Within rVV10, trigonal ZrPt2SSe5 in P3m1, no. 156 is found to have a near-Fermi-level density of states (DOS, window half-width ≈ 0.2 eV) of 0.138 states/eV per atom. Within GGA-PBEsol, trigonal LiInP in P-3m1, no. 164 is found to have an orientationally averaged effective hole mass (harmonic average) of 0.164 m₀, a polycrystalline shear modulus in the Voigt-Reuss-Hill approximation of 33.06 GPa, an E_VRH of 81.50 GPa, a single-crystal elastic constant C11 of 99.54 GPa and a single-crystal elastic constant C12 of 24.50 GPa. Experimentally, RhAl (Pm-3m) has a density of 8.1 g/cm³ (X-ray). Within r²SCAN, RhAl in Cmme is found to have a ρ_calc of 7.827 g/cm^3, a mean nearest-neighbour (NN) spacing of 2.551 angstrom, a length of lattice vector a of 5.391 angstrom, a b lattice parameter of 7.910 angstrom, a unit-cell parameter c of 5.170 angstrom and an average distance from the Rh site to its 12 nearest neighbors of 2.722 angstrom. rhombohedral Cs3TlF4 in R3m, no. 160 was studied in HSE06, where its E_form equals -2.47 eV per atom. Within PBEsol+DMFT, orthorhombic ordered Ta0.75Nb0.25N in Pmm2, no. 25 is found to have a largest long-lived d-shell local moment in the paramagnetic state of 0.000 μ_B, a largest instantaneous d-shell magnetic moment of 1.568 μ_B and a quasiparticle mass renormalization of 1.021. Within r2SCAN+SOC, ReB3 in R-3m is found to have an E_form of -0.10 eV per atom. Within MACE-MPA-0+D3(BJ) (machine-learned potential), tetragonal Sr3Sc2Cu2O5Te2 in I4/mmm, no. 139 (remark: without LO-TO splitting) is found to have a highest optical phonon frequency at Γ of 711 cm^-1. Mo4Pt3Rh in Cmm2 was studied in OFR2, where its near-Fermi-level density of states (DOS, window half-width ≈ 0.2 eV) equals 0.571 states/eV per atom. tetragonal Cs2GeCl2Br2 in I4/mmm, no. 139 was studied in LDA, where its average electron effective mass equals 0.26 m₀. Within r²SCAN, rock-salt NaBr (under +2.25% shear between [110] and [001]) is found to have a lowest optical phonon frequency at Γ (imaginary shown as negative) of 138.2 cm^-1. rhombohedral In4Al3NP6 in R3m, no. 160 was studied in HSE06, where its computed band-gap energy equals 0.41 eV. Rb2TlI3 in Immm (+1.5% biaxial strain in the (001) plane, other dimensions held) was studied in r²SCAN, where its lowest optical phonon frequency at Γ (imaginary shown as negative) equals 14.18 cm^-1. monoclinic InGaAl2N3As in Pm, no. 6 was studied in r²SCAN, where its volume per atom equals 14.3 Å3/atom. Within r²SCAN, tetragonal CuGaCl4 in I-4, no. 82 (remark: doubtful: it relaxed to a cell whose proportions differ from the given one's by over 8%; without LO-TO splitting) is found to have a highest optical phonon frequency at Γ of 357 cm^-1. Within SevenNet-0 (machine-learned potential), orthorhombic SrPd2Pt2Ag in Imm2, no. 44 (remark: without LO-TO splitting) is found to have a highest optical phonon frequency at Γ of 219 cm^-1. tetragonal SrIrNiP2 in I-4m2, no. 119 was studied in OFR2, where its volume per atom equals 17.6 Å3/atom. Within HSE06, half-Heusler NbIrGe in F-43m, no. 216 is found to have an E_form of -0.82 eV per atom. Within PBEsol+DMFT, cubic Mo6Sn2O in Fm-3m, no. 225 is found to have a largest long-lived d-shell local moment in the paramagnetic state of 0.136 μ_B, a largest instantaneous d-shell magnetic moment of 1.721 μ_B and a quasiparticle mass renormalization of 1.152. Within SevenNet-0+D3(BJ) (machine-learned potential), rhombohedral ordered In0.5Ga0.5S0.75Se0.25 in R3m, no. 160 ((0001) biaxial strain, ε = +2%) is found to have a volume per atom of 25.6 Å3/atom. Within r²SCAN, hexagonal MgRh6Si4 in P-6m2, no. 187 is found to have an electron-phonon resistivity at 300 K of 25.1 μΩ-cm. orthorhombic BaAg2AlSn in Imm2, no. 44 was studied in LDA, where its near-Fermi-level density of states (DOS, window half-width ≈ 0.2 eV) equals 0.475 states/eV per atom. As measured, PbS (Fm-3m) has a volume of 26.15 Å³/atom (diffraction). rock-salt PbS was studied in BLYP, where its volume per atom equals 28.7 Å3/atom. HfTa2WO10 in P4mm (+1.8% shear strain between [110] and [001]) was studied in CHGNet 0.3.0 (machine-learned potential) (remark: without LO-TO splitting), where its highest optical phonon frequency at Γ equals 953 cm^-1. orthorhombic CaLaRhPt in Amm2, no. 38 was studied in WC (remark: doubtful: it includes the strain energy of another functional's geometry), where its E_form equals -0.78 eV per atom.